FeC2N2S2 (C2/m)
functional: r²SCAN
remark: not the ground state
highest spin magnetic moment among all atomic sites: 3.393 Bohr magnetons
measured: ordered moment 4.95 μB (for Fe, 10 K, neutron powder diffraction)

tetragonal Ru2Al3 (I4/mmm, tetragonal)
functional: LDA (VWN)
DOS within ~0.2 eV of EF: 0.284 states/eV per atom